Simulation summary

According to DFT-r2SCAN, LaAg₂Al₃ in P6/mmm, no. 191 has a phonon-limited in-plane resistivity ρab at room temperature of 17.13 μΩ cm, a 300 K lattice-scattering resistivity along c of 17.90 μΩ cm, a λe-ph of 0.303 and a 300 K electron mean free path of 11.73 nm.

According to DFT-PBEsol, Sc₂Ti₃N₄ in P3̄m1, no. 164 (keeping the Sc₂Hf₃N₄ lattice) has a phonon-limited in-plane resistivity ρab at room temperature of 83.71 μΩ cm, a 300 K lattice-scattering resistivity along c of 101.1 μΩ cm, a λe-ph of 0.550 and a 300 K electron mean free path of 2.411 nm.

At the DFT-r2SCAN level, ZrNbSiC in P-6m2 shows a phonon-limited in-plane resistivity ρab at room temperature of 44.75 μΩ cm, a 300 K lattice-scattering resistivity along c of 52.21 μΩ cm, a λe-ph of 0.700 and a 300 K electron mean free path of 3.550 nm.

At the DFT-r2SCAN level, HfTi5C6 in P-3m1 shows a phonon-limited in-plane resistivity ρab at room temperature of 13.43 μΩ cm, a 300 K lattice-scattering resistivity along c of 14.27 μΩ cm, a λe-ph of 0.215 and a 300 K electron mean free path of 20.08 nm.

At the DFT-r2SCAN level, Ti₄NiZn in P4/mmm, no. 123 shows a phonon-limited in-plane resistivity ρab at room temperature of 38.25 μΩ cm, a 300 K lattice-scattering resistivity along c of 77.93 μΩ cm, a λe-ph of 0.444 and a 300 K electron mean free path of 3.442 nm.

At the DFT-PBEsol level, AgAl4 in P-6m2 shows a phonon-limited in-plane resistivity ρab at room temperature of 6.797 μΩ cm, a 300 K lattice-scattering resistivity along c of 11.41 μΩ cm, a λe-ph of 0.474 and a 300 K electron mean free path of 11.82 nm.

According to DFT-r2SCAN, ZrAg₅Sb in P4/mmm, no. 123 has a phonon-limited in-plane resistivity ρab at room temperature of 41.95 μΩ cm, a 300 K lattice-scattering resistivity along c of 61.54 μΩ cm, a λe-ph of 0.764 and a 300 K electron mean free path of 3.154 nm.

At the DFT-r2SCAN level, PtAl₃ in P3̄m1, no. 164 (keeping the CuAl₃ lattice) shows a phonon-limited in-plane resistivity ρab at room temperature of 8.092 μΩ cm, a 300 K lattice-scattering resistivity along c of 5.854 μΩ cm, a λe-ph of 0.433 and a 300 K electron mean free path of 13.08 nm.

According to DFT-r2SCAN, BaY in P-3m1 (remark: doubtful) has a phonon-limited in-plane resistivity ρab at room temperature of 114.2 μΩ cm, a 300 K lattice-scattering resistivity along c of 169.6 μΩ cm, a λe-ph of 0.473 and a 300 K electron mean free path of 2.465 nm.

According to DFT-r2SCAN, Ru₅Rh in P6̄2m, no. 189 has a phonon-limited in-plane resistivity ρab at room temperature of 12.69 μΩ cm, a 300 K lattice-scattering resistivity along c of 9.166 μΩ cm, a λe-ph of 0.471 and a 300 K electron mean free path of 7.140 nm.

According to DFT-PBEsol, PtAgCu in I4mm, no. 107 (keeping the AuAgCu lattice) has a phonon-limited in-plane resistivity ρab at room temperature of 3.637 μΩ cm, a 300 K lattice-scattering resistivity along c of 4.881 μΩ cm, a λe-ph of 0.168 and a 300 K electron mean free path of 24.33 nm.

According to DFT-r2SCAN, SrRh₂Ge₂ in I4/mmm, no. 139 has a phonon-limited in-plane resistivity ρab at room temperature of 19.86 μΩ cm, a 300 K lattice-scattering resistivity along c of 10.56 μΩ cm, a λe-ph of 0.215 and a 300 K electron mean free path of 14.65 nm.

According to DFT-r2SCAN, ScRhCuSi₂ in I4̄m2, no. 119 has a phonon-limited in-plane resistivity ρab at room temperature of 31.32 μΩ cm, a 300 K lattice-scattering resistivity along c of 15.76 μΩ cm, a λe-ph of 0.451 and a 300 K electron mean free path of 4.887 nm.

At the DFT-r2SCAN level, Y2SiTe in I41/amd (on the lattice of Y2SiSe) (remark: doubtful) shows a phonon-limited in-plane resistivity ρab at room temperature of 28.14 μΩ cm, a 300 K lattice-scattering resistivity along c of 24.56 μΩ cm, a λe-ph of 0.108 and a 300 K electron mean free path of 23.32 nm.

According to DFT-r2SCAN, Ta₆CN₅ in P3̄1m, no. 162 has a phonon-limited in-plane resistivity ρab at room temperature of 36.73 μΩ cm, a 300 K lattice-scattering resistivity along c of 19.49 μΩ cm, a λe-ph of 0.360 and a 300 K electron mean free path of 7.223 nm.

At the DFT-r2SCAN level, RhIr₂ in I4/mmm, no. 139 (keeping the RhCu₂ lattice) shows a phonon-limited in-plane resistivity ρab at room temperature of 2.995 μΩ cm, a 300 K lattice-scattering resistivity along c of 3.828 μΩ cm, a λe-ph of 0.324 and a 300 K electron mean free path of 12.57 nm.

According to DFT-PBEsol, HfNbCu₂Si₄ in P4mm, no. 99 (keeping the TiNbCu₂Si₄ lattice) has a phonon-limited in-plane resistivity ρab at room temperature of 14.40 μΩ cm, a 300 K lattice-scattering resistivity along c of 53.24 μΩ cm, a λe-ph of 0.175 and a 300 K electron mean free path of 17.82 nm.

At the DFT-r2SCAN level, TiMoCN in P31m, no. 157 shows a phonon-limited in-plane resistivity ρab at room temperature of 127.6 μΩ cm, a 300 K lattice-scattering resistivity along c of 76.22 μΩ cm, a λe-ph of 0.940 and a 300 K electron mean free path of 1.898 nm.

At the DFT-PBEsol level, NiAs-type TiS (remark: doubtful: two programs disagree under PBEsol) shows a phonon-limited in-plane resistivity ρab at room temperature of 36.97 μΩ cm.

According to DFT-r2SCAN, Mg₂HfZrAu₄ in P4/mmm, no. 123 has a phonon-limited in-plane resistivity ρab at room temperature of 26.67 μΩ cm, a 300 K lattice-scattering resistivity along c of 26.70 μΩ cm, a λe-ph of 0.682 and a 300 K electron mean free path of 4.777 nm.

At the DFT-r2SCAN level, WNb₂Mo₅ in I4/mmm, no. 139 shows a phonon-limited in-plane resistivity ρab at room temperature of 4.730 μΩ cm, a 300 K lattice-scattering resistivity along c of 4.903 μΩ cm, a λe-ph of 0.258 and a 300 K electron mean free path of 18.80 nm.

According to DFT-PBEsol, LaSi₂Al₂ in I4/mmm, no. 139 (keeping the LaGa₂Al₂ lattice) has a phonon-limited in-plane resistivity ρab at room temperature of 39.61 μΩ cm, a 300 K lattice-scattering resistivity along c of 20.90 μΩ cm, a λe-ph of 0.844 and a 300 K electron mean free path of 4.199 nm.

According to DFT-r2SCAN, PtPd₃ in P6̄m2, no. 187 has a phonon-limited in-plane resistivity ρab at room temperature of 17.32 μΩ cm, a 300 K lattice-scattering resistivity along c of 30.07 μΩ cm, a λe-ph of 0.759 and a 300 K electron mean free path of 3.716 nm.

According to DFT-r2SCAN, ZrTaSi in I4/mmm, no. 139 has a phonon-limited in-plane resistivity ρab at room temperature of 15.96 μΩ cm, a 300 K lattice-scattering resistivity along c of 26.86 μΩ cm, a λe-ph of 0.320 and a 300 K electron mean free path of 9.722 nm.

According to DFT-PBEsol, Ti₂AlC MAX phase has a phonon-limited in-plane resistivity ρab at room temperature of 8.360 μΩ cm, a 300 K lattice-scattering resistivity along c of 34.09 μΩ cm, a λe-ph of 0.151 and a 300 K electron mean free path of 15.95 nm. In the lab, it shows a resistivity of 36 μΩ cm (295 K) and a resistivity of 36 μΩ cm (211 MAX phase, 300 K).

According to DFT-r2SCAN, MgZr₂Cu in P4mm, no. 99 has a phonon-limited in-plane resistivity ρab at room temperature of 24.52 μΩ cm, a 300 K lattice-scattering resistivity along c of 26.57 μΩ cm, a λe-ph of 0.309 and a 300 K electron mean free path of 7.894 nm.

At the DFT-r2SCAN level, ZrTi₄C₅ in I4/m, no. 87 (keeping the TaTi₄C₅ lattice) shows a phonon-limited in-plane resistivity ρab at room temperature of 13.60 μΩ cm, a 300 K lattice-scattering resistivity along c of 14.16 μΩ cm, a λe-ph of 0.213 and a 300 K electron mean free path of 21.96 nm.

According to DFT-PBEsol, ZrNi₂Si₂ in I4/mmm, no. 139 (under uniaxial strain of +0.75% in the [001] direction) has a phonon-limited in-plane resistivity ρab at room temperature of 15.49 μΩ cm, a 300 K lattice-scattering resistivity along c of 8.606 μΩ cm, a λe-ph of 0.275 and a 300 K electron mean free path of 8.693 nm.

At the DFT-PBEsol level, Zr₆C₂B in P3̄1m, no. 162 (keeping the Zr₆C₂N lattice) shows a phonon-limited in-plane resistivity ρab at room temperature of 36.78 μΩ cm, a 300 K lattice-scattering resistivity along c of 58.67 μΩ cm, a λe-ph of 0.356 and a 300 K electron mean free path of 3.861 nm.

At the DFT-r2SCAN level, CaNi₄SiP₂ in P4/mmm, no. 123 shows a phonon-limited in-plane resistivity ρab at room temperature of 17.46 μΩ cm, a 300 K lattice-scattering resistivity along c of 25.98 μΩ cm, a λe-ph of 0.351 and a 300 K electron mean free path of 6.763 nm.

At the DFT-PBEsol level, HfRhP in P6̄2m, no. 189 (remark: doubtful) shows a phonon-limited in-plane resistivity ρab at room temperature of 137.8 μΩ cm, a 300 K lattice-scattering resistivity along c of 119.8 μΩ cm, a λe-ph of 0.515 and a 300 K electron mean free path of 2.787 nm.

According to DFT-PBEsol, Mg₇Sb in P6̄m2, no. 187 has a phonon-limited in-plane resistivity ρab at room temperature of 30.97 μΩ cm, a 300 K lattice-scattering resistivity along c of 20.53 μΩ cm, a λe-ph of 0.592 and a 300 K electron mean free path of 7.206 nm.